- elemental lead in Fm-3m: optB88-vdW elastic stiffness c33 49.9 GPa, elastic stiffness c44 17.7 GPa, elastic stiffness c66 17.7 GPa [experimental value: C44 14.98 GPa (fcc, single crystal, 296 K, adiabatic)]
- smithsonite (ZnCO3) in R-3c: PET-MAD (a learned potential that was trained on r2SCAN), at its own relaxed structure and not DFT's formation enthalpy -1.58 eV atom⁻¹ [experimental value: formation enthalpy -810.7 kJ/mol, or -1.68 eV/atom (298 K)]
- thallium bismuth ditelluride in R-3m, r2SCAN+rVV10 optimized structure: evGW0 calculated E$_{g}$ (direct) 0.80 eV
- LuNi2B2C in I4/mmm: rVV10 a 3.494 Å, lattice constant c 10.570 Å [experimental value: a = 3.463 Å (298 K)]
- CsTi3Bi5 in P6/mmm: r²SCAN cell volume per atom 31.6 A^3/atom
- RuO2 in Pa-3: BEEF-vdW bulk modulus B 263 GPa [experimental value: bulk modulus 399 GPa (cubic Pa-3)]
- cubic Laves phase ZrV$_{2}$: r²SCAN (remark: in its own antiferromagnetic order) net spin moment 0.00 μB per atom
- D022 vanadium trialuminide: DFT-LDA cell volume per atom 14.0 A^3/atom
- alunite (KAl$_{3}$(SO$_{4}$)$_{2}$(OH)$_{6}$): optB86b-vdW a 7.020 Å, lattice constant c 17.118 Å [experimental value: a = 6.983, c = 17.334 Å (alunite, synthesized at 250 C, 104% of stoichiometric water)]
- Cd$_{4}$P$_{2}$I$_{3}$ in Pbca: r2SCANh calculated band gap 2.47 eV
- CeS in Fm-3m: r²SCAN bulk modulus B 75 GPa [experimental value: bulk modulus 82 GPa]
- BaTiSi3O9 in P-6c2: BEEF-vdW formation enthalpy -2.96 eV atom⁻¹
- Pb$_{2}$V$_{2}$O$_{5}$(SeO$_{3}$)$_{2}$ in P-1: HSE06+D3 formation enthalpy -1.55 eV atom⁻¹
- defect chalcopyrite HgIn$_{2}$Te$_{4}$: PBE+D3 formation enthalpy -0.24 eV atom⁻¹
- MnPS3 in C2/m: r2SCAN+D4 local spin moment on Mn 4.34 μB [experimental value: ordered moment 4.43 μB (monoclinic layered, antiferromagnetic, for Mn, neutron powder diffraction)]
- Na2CdSnS4 in C2: r2SCAN+rVV10 cell volume per atom 25.9 A^3/atom